Calculated properties

## Pb2SeTe (Pmn21), (100) surface, 11.4 Å film
HSE06 results
calculated smallest direct gap: 1.233 eV
measured: bulk PbSe0.5Te0.5 (alloy, Fm-3m): band gap 0.3 eV (300 K, optical gap)

## KCaSbI6 (P312), (11-20) surface, 7.8 Å film
HSE06 results
calculated smallest direct gap: 3.207 eV

## monoclinic Pb₅S₂I₆ (C2/m, No. 12), two-dimensional crystal, 1L
vdW-DF-cx results
calculated smallest direct gap: 2.385 eV
measured: bulk Pb5S2I6 (C2/m): optical gap 2.0 eV (approximate value, reflection spectra)

## rhombohedral GaAl₃BAs₅ (R3m, No. 160)
HSE06 results
calculated smallest direct gap: 0.837 eV

## orthorhombic CdSnSCl₂ (Cmcm, No. 63), two-dimensional crystal, 1L
HSE06 results
calculated smallest direct gap: 3.930 eV

## tetragonal SrHN (I4mm, No. 107), (110)-oriented surface, thickness t = 10.6 Å
HSE12 results
calculated smallest direct gap: 2.177 eV

## monoclinic InGaSe₃ (P2₁/m, No. 11), two-dimensional crystal, 1L
GAM results
calculated smallest direct gap: 1.177 eV

## monoclinic Cs₂CaCd₂S₄ (C2/m, No. 12)
HSE12 results
calculated smallest direct gap: 3.322 eV

## As2SSe2 (R-3m), sheet, 2 layers
LDA results
calculated smallest direct gap: 0.744 eV

## CdHg2Se2Te (Cmc21), (100) surface, 13.2 Å film
HISS results
calculated smallest direct gap: 1.682 eV

## alpha-cesium perrhenate (I4₁/amd, No. 141)
WC results
calculated smallest direct gap: 4.269 eV

## rhombohedral ordered Mg₀.₄Cd₀.₆S₀.₈Te₀.₂ (R3m, No. 160), (11-20)-oriented surface, thickness t = 6.3 Å
HISS results
calculated smallest direct gap: 3.026 eV

## trigonal rubidium hexafluorohafnate (P-3m1, No. 164), (11-20)-oriented surface, thickness t = 9.1 Å
N12-SX results
calculated smallest direct gap: 7.951 eV

## In5As2Sb3 (Imm2), (010) surface, 11.2 Å film
HISS results
calculated smallest direct gap: 1.156 eV
measured: bulk InAs0.4Sb0.6 (alloy, F-43m): optical gap 0.1 eV (298 K, approximate composition of gap minimum; may be raised by Moss-Burstein shift, optical absorption)

## B-tantala, (001)-oriented surface, thickness t = 8.1 Å
HSEsol results
calculated smallest direct gap: 4.497 eV
measured: bulk Ta2O5 (Amm2): band gap 4.0 eV (powder, diffuse reflectance)

## SrInP (P4/nmm), (100) surface, 4.3 Å film
HSE06 results
calculated smallest direct gap: 0.651 eV